Calculated properties

With a learned potential, at 300 K with vibrations, on a structure that the potential relaxed and DFT didn't, we obtain for BHf4N3 (No. 221) a volume at 300 K from a machine-learned potential including vibrational effects of 12.18 Å^3/atom. Calculations on Mn2O8V3 (No. 173) with HSE06 yield a mean atomic volume of 11.1 Å^3/atom. With r²SCAN, we obtain for GeN2Th2 (No. 139) a D_calc of 8.74 g/cm³, an E_compound − E_competing phases of 98 meV per atom, an E_coh per atom of 6.49 eV atom⁻¹ and a density of states at the Fermi level of 0.61 per eV per atom. With r2SCAN+rVV10, we obtain for the BrO2RaSb (130) surface (No. 63) a surface energy of 0.44 J/m^2. With r²SCAN, we obtain for the AlNi2Th (11-24) surface (No. 194) (spin-paired calculation) a work function φ of 3.67 eV. Calculations on the (130) surface of Zr3HgO (Cmcm) with r²SCAN yield a surface energy of 1.51 J/m^2. Calculations on CaSb2Te4 (R-3m) with r2SCAN+rVV10 yield a D_calc of 5.72 g/cm³, an E_compound − E_competing phases of 39 meV per atom and an E_coh per atom of 3.15 eV atom⁻¹. Calculations on GeInSe (No. 166) with G₀W₀@HSE06 yield a lowest direct QP gap from one-shot GW starting from HSE06 of 1.03 eV and an E_g^dir − E_g (HSE06+G0W0) of 0.00 eV. With HSE06, we obtain for AgCd2GaSe4 (No. 121) a computed band gap of 1.44 eV. Measurements on AgCd2GaSe4 (phase not stated) find a band gap of 1.7 eV (293 K, approximate value). Calculations on the (10-12) surface of Mg9Si5 (P63/m) with r²SCAN yield a surface energy of 0.97 J/m^2. Calculations on the (10-1) surface of Sc3SiTe2 (C2/m) with r2SCAN+rVV10 yield a work function φ of 3.71 eV. With r2SCAN+U, we obtain for Li3Ni5O10 (No. 1) a rigidity modulus of 62 GPa and a Young's modulus E of 157 GPa. With r2SCAN+DMFT at 600 K, paramagnetic, we obtain for AlLa3NiS7 (No. 173) a maximum root-mean-square z component of the instantaneous local moment in DMFT of 1.82 μB, a largest dynamically screened local magnetic moment along a single axis in the paramagnetic phase (DMFT) of 1.73 μB and a DMFT band gap in the paramagnetic phase of 2.39 eV. Calculations on the (100) face of chromium monogermanide (CrGe) (No. 198) with r²SCAN yield a work function φ of 4.31 eV. With r²SCAN, we obtain for Fe2MnAl (I4/mmm) a D_calc of 6.36 g/cm³, an E_compound − E_competing phases of 86 meV per atom, an E_coh per atom of 4.14 eV atom⁻¹ and a density of states at the Fermi level of 0.73 per eV per atom. Calculations on Ba2BiTaO6 (C2/m) with HSE06 yield a computed band gap of 3.54 eV. As measured, Ba2BiTaO6 (R-3) has a band gap of 3.2 eV (film, 40 nm, optical absorption).